At the DFT-r2SCAN level, a thin (110)-oriented layer of gallium nitride (GaN) (~8 Å thick, outermost Ga replaced by Al) shows an electron affinity of 4.37 eV. According to PBEsol+DMFT, Au$_{3}$TiZn$_{3}$ (R$\bar{3}$) has a largest lasting moment of a d shell in the paramagnet of 0.649 μB, a largest instantaneous moment of a d shell of 1.783 μB and a mass enhancement of the quasiparticles of 1.473. According to mBEEF, Li substituting for W in WAl5 (P6322) (1 in 8) (remark: doubtful: it includes the strain energy of another functional's geometry) has a substitution energy of 1.50 eV. At the DFT-PBEsol level, La$_{2}$MgO$_{6}$Si (I4/m) shows a formation energy of -3.28 eV/atom. At the DFT-r2SCAN level, the (010) surface of GeSi5 (P21/m) (5.8 Å film, hydrogen-capped) shows a surface energy relative to the bulk and H2 molecules of 0.166 J/m². According to DFT-r2SCAN, the (0001) surface of Pt4B (R-3m) (21.0 Å film) has a surface energy of 1.36 J/m2. According to DFT-HSE06, Ga substituting for In in InSbSnS (R3m) (1 in 8) has a computed gap between filled and empty levels of 0.064 eV. At the DFT-PBEsol level, the (101) surface plane of AlPb$_{2}$Zr$_{5}$ (I4/mcm) (t$_{film}$ = 7.4 Å) shows a computed band gap of 0.00 eV. At the DFT-r2SCAN level, the (100) surface plane of BrCl$_{3}$Cs$_{2}$Sn (I4mm) (t$_{film}$ = 8.2 Å) shows an electron affinity of 2.40 eV. According to DFT-r2SCAN, Co$_{2}$Rh (P4/nmm) (remark: doubtful: it includes the strain energy of another functional's geometry) has a formation energy of 0.04 eV/atom. According to r²SCAN+rVV10, v$_\text{S}^{0}$ in Mo$_{2}$SSe$_{2}$Te (P$\bar{6}$m2) (36-atom host supercell) has a mean outward shift of the defect site's first shell of neighbours of 0.185 Å and a largest shift of a host atom of 0.399 Å. At the DFT-r2SCAN level, Cu$_{6}$In$_{2}$SbSn (Pmm2) shows a computed band gap of 0.00 eV. According to DFT-HSE06, v$_\text{B}^{0}$ (site 3 of 5) in B$_{6}$CLi (Amm2) (64-atom host supercell) (remark: doubtful: the run may have ended in a false, metastable or unconverged electronic or spin state) has a computed widest gap near the Fermi level of 0.376 eV, a computed gap between filled and empty levels of 0.000 eV, a net spin moment of the cell of 0.500 μB and a largest spin moment on one atom of 0.042 μB. According to PBEsol+DMFT, C$_\text{N}$ (next to 3 Nb and 3 V) in Hf$_{2}$N$_{4}$NbV (P3m1) (1 of 16 replaced) has a largest lasting moment of a d shell in the paramagnet of 0.319 μB and a largest instantaneous moment of a d shell of 1.765 μB. At the DFT-r2SCAN level, GaTeY$_{2}$ (C2/c) shows a density of states within about 0.4 eV of the Fermi level of 0.544 states/eV per atom. According to DFT-PBEsol, v$_\text{Al}^{0}$ (14-fold site) in Al$_{3}$CuPd$_{2}$ (P$\bar{3}$m1) (36-atom host supercell) has a mean outward shift of the defect site's first shell of neighbours of -0.043 Å and a largest shift of a host atom of 0.194 Å. At the DFT-HSE06 level, Ni3PtAg5 (Imm2) shows a net magnetic moment of 0.33 μB/atom. At the r²SCAN-L level, AgCd$_{3}$Sc$_{8}$ (C2/m) (remark: doubtful: it includes the strain energy of another functional's geometry) shows a formation energy of -0.14 eV/atom. According to DFT-r2SCAN, the (10-10) surface of LuRhSn (P-62m) (13.0 Å film) has a computed band gap of 0.00 eV. At the DFT-r2SCAN level, Ag$_{2}$Al$_{2}$Cu (R$\bar{3}$m) shows a density of states within about 0.4 eV of the Fermi level of 0.283 states/eV per atom. At the DFT-HSE06 level, Nb$_\text{Zn}$ in wurtzite zinc telluride (P6$_{3}$mc) (1 of 18 replaced) shows a computed widest gap near the Fermi level of 0.804 eV, a net spin moment of the cell of 3 μB and a largest spin moment on one atom of 1.860 μB. Measurements on ZnTe (P63mc) find a band gap of 2.3 eV (nanostructure, micro-photoluminescence of single nanowires at room temperature). At the DFT-PBEsol level, N$_\text{i}^{0}$ in Ag$_{4}$Pt$_{3}$ (R3) (28-atom host supercell) shows a density of states within about 0.4 eV of the Fermi level of 0.526 states/eV per atom. According to DFT-r2SCAN, Bi$_\text{Mg}^{0}$ (site 2 of 2) in BiMg$_{2}$O$_{6}$Rh (R3) (pure-element reservoirs, 40-atom supercell) has a formation energy of 4.84 eV. At the DFT-PBEsol level, Cl$_\text{O}$ in a sheet of I$_{2}$O$_{2}$Sr$_{2}$Zn (1 of 8 replaced) (remark: doubtful) shows a work function of 3.21 eV.